DFT results

With r²SCAN+rVV10, Reuss's bound, as under hydrostatic pressure, we obtain for hcp Zn (P63/mmc) a bulk elastic modulus of 76 GPa. Measurements on Zn (P63/mmc) find a bulk modulus of 70 GPa (polycrystal, 293 K).
Calculations on cubic AgSbO3 (silver antimonate) (Fd-3m, #227) with HSE yield a computed smallest direct gap of 2.17 eV. As measured, AgSbO3 (Fd-3m) has a band gap of 2.3 eV (powder, spectroscopic ellipsometry).
Calculations on CaB4O7 (P21/c) with vdW-DF-cx yield a ΔHf of -2.70 eV/atom. Experimentally, it has a formation enthalpy of -798.8 kcal/mol (single crystal, 298 K).
With PET-MAD (a learned potential that was trained on r²SCAN), at its own relaxed structure and not DFT's, we obtain for cubic Laves phase Ir2Y a mean atomic volume of 17.9 A^3/atom. In the lab, it shows a volume of 17.75 Å³/atom (diffraction).
Calculations on orthorhombic Cs2Ge3Se8Zn (P212121, #19) with r²SCAN yield a computed bandgap of 1.77 eV. As measured, it has a band gap of 2.31 eV (orthorhombic).
With BEEF-vdW, we obtain for orthorhombic Fe4O5 (Cmcm, #63) a spin moment of iron of 3.50 μB and a spin moment of oxygen of 0.17 μB.
With r²SCAN0, we obtain for tetragonal In (indium) (I4/mmm, #139) an a of 3.270 Å and a unit cell dimension c of 4.844 Å. Experimentally, it has a = 3.253 Å (tetragonal).
With CAM-B3LYP, we obtain for monoclinic B6Ba2H4O13 (P21, #4) (using the r²SCAN-relaxed structure) a computed smallest direct gap of 10.44 eV.
With HSE, we obtain for orthorhombic Ga2GeNa2S6 (Fdd2, #43) a ΔHf of -0.93 eV/atom.
With RPBE, we obtain for L12 CrPt3 (Pm-3m, #221) a mean atomic volume of 15.3 A^3/atom. In the lab, it shows a volume of 14.52 Å³/atom (diffraction).
With revPBE, we obtain for rhombohedral S (R-3) (remark: it relaxed far from the starting structure) an a of 12.929 Å and a unit cell dimension c of 7.658 Å. In the lab, it shows a = 10.818, c = 4.28 Å.
Calculations on rhombohedral AgAsSe2 (R-3m, #166) with r²SCAN-L yield a ΔHf of -0.08 eV/atom. Experiment gives AgAsSe2 (phase not stated) a formation enthalpy of -54.4 kJ/mol (298 K, EMF).
With B3LYP, we obtain for rhombohedral CrF3 (chromium(III) fluoride) (R-3c, #167) a spin moment of chromium of 2.41 μB. In experiments on it, the ordered moment is 3 μB (rhombohedral VF3 type, for Cr, neutron diffraction).
Calculations on tetragonal BiCuOSe (bismuth copper oxyselenide) (P4/nmm, #129) with optB88-vdW yield a computed bandgap of 0.29 eV. In the lab, it shows a band gap of 0.8 eV (ZrSiCuAs type, indirect).
With r²SCAN+D4, we obtain for CInZr2 MAX phase an a of 3.357 Å and a unit cell dimension c of 14.998 Å. Experiment gives CInZr2 (P63/mmc) a = 3.34, c = 14.91 Å (MAX phase).
Calculations on monoclinic Ga4Se7Sn (Pc, #7) with r²SCAN+D4 yield a mean atomic volume of 26.5 A^3/atom. Experimentally, it has a volume of 26.25 Å³/atom (293 K, diffraction).
Calculations on clausthalite (lead selenide) with PET-OMat, harmonic, on a structure that the potential relaxed and DFT didn't (remark: without LO-TO splitting) yield a highest-frequency Γ mode without LO–TO splitting of 27 cm⁻¹. Experiment gives it a zone-centre TO phonon of 5.4 meV (far-infrared reflection).
Calculations on hexagonal HoMnO3 (holmium manganite) (P63cm, #185) with rev-vdW-DF2 (remark: in its own antiferromagnetic order; 4f moments left out) yield a net magnetic moment μ of 0.00 μ_B/atom.
With an optimally tuned hybrid with spin-orbit coupling, we obtain for vacancy-ordered double perovskite cesium tellurium bromide (cell and ions relaxed in r2SCAN+rVV10) a computed bandgap of 3.26 eV. Measurements on it find an optical gap of 2.68 eV (powder, UV-visible absorption).
With LAK, we obtain for dolomite (calcium magnesium carbonate) a bulk elastic modulus of 104 GPa. In the lab, it shows a bulk modulus of 94.3 GPa (dolomite, 298 K).
With HSEsol, we obtain for orthorhombic BaCrO4 (barium chromate) (Pnma, #62) a ΔHf of -2.32 eV/atom. When it is measured, the formation enthalpy is -1446 kJ/mol (298 K).
Calculations on olivine-type beryllium aluminate with HSEsol (remark: of the electrons alone, at long wavelengths) yield a n of 1.72 and a birefringence of 0.00494. Measurements on it find a refractive index of 1.74 (chrysoberyl, mean of principal indices) and a size of the birefringence of 0.009 (chrysoberyl, single crystal, approximate).
Calculations on orthorhombic CdCs2Ge3S8 (P212121, #19) with PBE0 yield a ΔHf of -0.81 eV/atom.
Calculations on HfAu (P4/nmm) with GGA-PBEsol yield an a of 3.465 Å and a unit cell dimension c of 6.276 Å. Experimentally, it has a = 3.46 Å (TiCu type (B11)).